PET-OMAD-S (machine-learned potential) predicts that trigonal Pd2Cd3 (P-3m1, trigonal) has a V/N of 19 Å3/atom. PBEsol predicts that ScPbS2 (P4/mmm) has a V/N of 22 Å3/atom. PET-MAD-S 1.6 (machine-learned potential) gives C15 TaV2 (Fd-3m, cubic) a V/N of 15 Å3/atom. Measurements on it find a volume of 15.29 Å³/atom (diffraction). CHGNet 0.3.0 (machine-learned potential) gives hcp Ag (P63/mmc) (+1% uniaxial strain along [1-100]) a V/N of 18 Å3/atom. In experiments on unstrained Ag (P63/mmc), the volume is 17.81 Å³/atom (diffraction).